Computed values

compound  symmetry  functional  remark  result  experimental value
B1 Co2  I4/mcm  r2SCAN meta-GGA  -  largest atom-resolved magnetic moment 1.43 μB; magnitude of the spin polarization at the Fermi level 46 %; min(E_non-FM) − EFM 46 meV per magnetic atom  ordered moment 0.764 μB (for Co, saturation magnetization)
LiCo5S8  F-43m  r2SCAN meta-GGA  -  largest atom-resolved magnetic moment 1.95 μB; saturation magnetization 0.11 T; magnitude of the spin polarization at the Fermi level 85 %; min(E_non-FM) − EFM 32 meV per magnetic atom  -
MgVO3  P-1  r2SCAN meta-GGA  -  largest atom-resolved magnetic moment 0.73 μB; saturation magnetization 0.00 T; min(E_non-FM) − EFM -15 meV per magnetic atom  -
Li2NiF4  P4122  r²SCAN+U  the magnetic order is undecided  largest atom-resolved magnetic moment 1.74 μB; saturation magnetization 0.33 T; min(E_non-FM) − EFM -0.2 meV per magnetic atom  -
Tutton salt K2Cu(SeO4)2·6H2O  -  r²SCAN+U+rVV10  the magnetic order is undecided  largest atom-resolved magnetic moment 0.78 μB; saturation magnetization 0.04 T; min(E_non-FM) − EFM 0.0 meV per magnetic atom  -
Fe2 Ni1  Cmcm  r2SCAN meta-GGA  -  largest atom-resolved magnetic moment 3.05 μB; saturation magnetization 2.20 T; magnitude of the spin polarization at the Fermi level 34 %; min(E_non-FM) − EFM 97 meV per magnetic atom  -
TiCo7  Fm-3m  GGA-PBEsol  -  largest atom-resolved magnetic moment 1.50 μB; saturation magnetization 1.14 T; magnitude of the spin polarization at the Fermi level 53 %; min(E_non-FM) − EFM 35 meV per magnetic atom  -
Fe3O4  Cmcm  r²SCAN+U  -  largest atom-resolved magnetic moment 3.89 μB; saturation magnetization 0.00 T; min(E_non-FM) − EFM -106 meV per magnetic atom  Fe3O4 (Fd-3m): ordered moment 3.82 μB (for Fe, A site, polarized neutron diffraction); Fe3O4 (inverse spinel, Fd-3m): saturation magnetisation 0.603 T (saturation)
Cr1 F4 Na2  P2_1/c  r²SCAN+U  the magnetic order is undecided  largest atom-resolved magnetic moment 3.09 μB; saturation magnetization 0.53 T; min(E_non-FM) − EFM 1 meV per magnetic atom  -
Be1 Fe2 Si1  I4/mmm  r2SCAN meta-GGA  -  largest atom-resolved magnetic moment 1.55 μB; saturation magnetization 0.00 T; magnitude of the spin polarization at the Fermi level 0.00 %; min(E_non-FM) − EFM -33 meV per magnetic atom  -
Ir1 N2 Sr2  I4/mmm  r2SCAN meta-GGA  -  largest atom-resolved magnetic moment 0.21 μB; saturation magnetization 0.00 T; magnitude of the spin polarization at the Fermi level 0.00 %; min(E_non-FM) − EFM -5 meV per magnetic atom  -
Co1 Te1 Y4  R3m  r2SCAN meta-GGA  -  largest atom-resolved magnetic moment 1.14 μB; saturation magnetization 0.00 T; magnitude of the spin polarization at the Fermi level 1 %; min(E_non-FM) − EFM -20 meV per magnetic atom  -
Co2 Ga9 Sc3  Immm  r2SCAN meta-GGA  -  largest atom-resolved magnetic moment 0.96 μB; saturation magnetization 0.00 T; magnitude of the spin polarization at the Fermi level 0.00 %; min(E_non-FM) − EFM -24 meV per magnetic atom  -
Mn2 Nb1 S6  C2/m  r2SCAN meta-GGA  the magnetic order is undecided  largest atom-resolved magnetic moment 2.80 μB; saturation magnetization 0.34 T; magnitude of the spin polarization at the Fermi level 75 %; min(E_non-FM) − EFM 1 meV per magnetic atom  -
Mn2 Si2 Y1  I4/mmm  r2SCAN meta-GGA  -  largest atom-resolved magnetic moment 2.38 μB; saturation magnetization 0.00 T; magnitude of the spin polarization at the Fermi level 0.00 %; min(E_non-FM) − EFM -28 meV per magnetic atom  ordered moment 2.4 μB (for Mn)
ZrTi2Bi  Cmcm  r2SCAN meta-GGA  -  largest atom-resolved magnetic moment 0.70 μB; saturation magnetization 0.00 T; magnitude of the spin polarization at the Fermi level 0.00 %; min(E_non-FM) − EFM -25 meV per magnetic atom  -